Computed values

Sr$_{2}$TeAt$_{2}$ [P$\bar{3}$m1]
functional: r2SCAN+rVV10 shifted to the HSE06 gap
direct absorption onset at α = 1 μm⁻¹: 3.78 eV
calculated blueshift of the absorption onset from the bandgap: 0.51 eV
direct absorption onset at α = 10 μm⁻¹: 3.85 eV
absorption coefficient at 589 nm from direct transitions: 0.00 per μm
theoretical maximum power conversion efficiency of a 0.5 μm thick solar cell from direct absorption: 0.3 %

CrB-type VB
functional: r2SCAN
shear elastic modulus: 247 GPa
Young's modulus (Y): 577 GPa
Poisson coefficient: 0.17
calculated density: 5.72 g/cc
incompressibility K: 288 GPa
Ranganathan–Ostoja-Starzewski anisotropy index: 0.13
experiment: density 5.6 g/cm³ (specific gravity)

chalcopyrite-type ZnGeP$_{2}$
functional: r2SCAN
band-gap shift per unit pressure: -15.6 meV/GPa
calculated bandgap volume deformation potential α$_{V}$: 1.32 eV
calculated logarithmic volume derivative of the minimum direct bandgap: 2.08 eV
incompressibility K: 84.5 GPa
experiment: bulk modulus 79 GPa (energy-dispersive x-ray diffraction in a diamond anvil cell)

PuNp$_{3}$Rb$_{4}$Se$_{8}$ [R$\bar{3}$m]
functional: r2SCAN+rVV10
average Bader charge of Rb: 0.79 e
average Bader charge of Np: 1.80 e
average Bader charge of Pu: 1.73 e
average Bader charge of Se: -1.29 e